1. Ni3In (Pm-3m), +2% uniaxial strain along [110]: MACE-MPA-0 (machine-learned potential) volume 13.2 Å3/atom
2. tetragonal iron disilicide (P4$_2$/mnm, no. 136): DFT-PBEsol volume 14.4 Å3/atom [measured: FeSi2 (P4/mmm): volume 12.88 Å³/atom (diffraction)]
3. titanite-type AlCaSiO$_4$F: SevenNet-0+D3(BJ) (machine-learned potential) volume 10.9 Å3/atom [measured: volume 10.76 Å³/atom (diffraction)]
4. monoclinic lithium peroxide (C2/m, no. 12): DFT-r2SCAN volume 8.7 Å3/atom [measured: LiO (P63/mmc): volume 8.47 Å³/atom (diffraction)]
5. cubic Ga$_4$N$_3$P (P$\bar{4}$3m, no. 215): PET-OMAD-S (machine-learned potential) volume 13.3 Å3/atom
6. rhombohedral Zn$_4$Cd$_3$Se$_7$ (R3m, no. 160), +2% biaxial strain in the (0001) plane: Stillinger-Weber (force field) volume 25.4 Å3/atom
7. cubic ZnRh$_2$Ti (Fm$\bar{3}$m, no. 225): revTPSS volume 13.6 Å3/atom
8. trigonal PtNbS$_2$Se$_2$ (P$\bar{3}$m1, no. 164): DFT (LDA) volume 19.3 Å3/atom
9. rhombohedral In$_2$Zn$_2$O$_5$ (R3m, no. 160): DFT (LDA) volume 12.6 Å3/atom
10. CrTiSi3C5 (P3m1), -0.5% biaxial strain in the (0001) plane: CHGNet 0.3.0 (machine-learned potential) volume 10.9 Å3/atom
11. tetragonal In$_4$PN$_2$Sb (P$\bar{4}$m2, no. 115): DFT-PBEsol volume 21.8 Å3/atom
12. hexagonal PdZr$_6$Si$_2$ (P$\bar{6}$2m, no. 189): DFT-r2SCAN volume 20.0 Å3/atom
13. tetragonal Al$_2$Ga$_2$In$_3$Sb$_7$ (I$\bar{4}$m2, no. 119): PET-OMAD-S (machine-learned potential) volume 31.2 Å3/atom
14. monoclinic Ru$_2$Ni$_2$Sr$_2$Si$_3$Ge (C2, no. 5), -0.75% biaxial strain in the (001) plane: DFT-HSE06 volume 17.3 Å3/atom
15. HfTaW2Mo4 (P4/mmm): PET-MAD-S 1.6 (machine-learned potential) volume 16.5 Å3/atom
16. Ti4Mo (C2/m): EAM (force field) volume 17.3 Å3/atom
17. rhombohedral GaLuSe$_2$ (R$\bar{3}$m, no. 166): DFT-PBEsol volume 24.3 Å3/atom
18. Heusler CuNi$_2$Sb: DFT-r2SCAN volume 13.0 Å3/atom
19. triclinic VRbOBr$_3$Cl (P1, no. 1): DFT-HSE06 volume 31.9 Å3/atom
20. tetragonal K$_2$CsBr$_3$ (I4/mmm, no. 139): rev-vdW-DF2 volume 40.9 Å3/atom
21. monoclinic ZrHfN$_2$Se (C2/m, no. 12): DFT-r2SCAN volume 15.2 Å3/atom
22. ferroelectric lithium niobate, +0.5% biaxial strain in the (11-20) plane: PET-OMat-S (machine-learned potential) volume 11.1 Å3/atom [measured: unstrained LiNbO3 (R3c): volume 10.55 Å³/atom (diffraction)]
23. tetragonal Nb$_2$S (P4/nmm, no. 129), +1% uniaxial strain along [110]: r²SCAN+D3(BJ) volume 17.0 Å3/atom
24. Mg3PtPd2 (P4/mmm): optB86b-vdW volume 15.7 Å3/atom